DFT results

Li₅AgSe₄ [C2/m] by PBEsol+D3 => calculated band gap 0.00 eV
MoSe₂ [P6̄m2], external pressure of 4 GPa by GFN1-xTB (tight binding) (remark: doubtful: it relaxed to a cell whose proportions differ from the given one's by over 8%) => harmonic average of the effective mass of holes over crystal directions 0.797 mₑ; vs measured: MoSe2 (phase not stated): hole mass 0.67 m_e (monolayer, spin-resolved, lighter of two spin-split valence bands)
Ga₄SeS₃ [C2/m], C2/m atomic arrangement with 50% mixed pairs by rev-vdW-DF2 => atomic volume 22.7 Å³/atom
Zr₆C [P3̄1m] by LDA => calculated band gap 0.00 eV
Cr3Ir [Pm-3m] by r2SCAN => ν_VRH 0.334, longitudinal wave speed cL in a polycrystal 6.190 km/s, speed of sound (shear waves, polycrystal) 3.091 km/s, Debye temperature ΘD from the average sound velocity 448.3 K; vs measured: Cr3Ir (Pm-3n): Debye temperature 449 K (calorimetric, specific heat)
CrFe₂Si₃ [Cmmm] by PBEsol (remark: without LO-TO splitting) => highest Γ-point phonon frequency 465 cm-1
Mn₂CAs₂O₂ [C2/m] by LDA => average DOS within approximately ±0.4 eV of the Fermi level 0.285 states/eV per atom, largest local spin magnetic moment μ_spin 4.077 μB
inverse Heusler Mn2CoAl [F-43m] by HSE06 (remark: doubtful) => total magnetic moment per atom 0.50 μB/atom; vs measured: saturation moment per atom 0.5 μB (polycrystal, 5 K, SQUID magnetometry)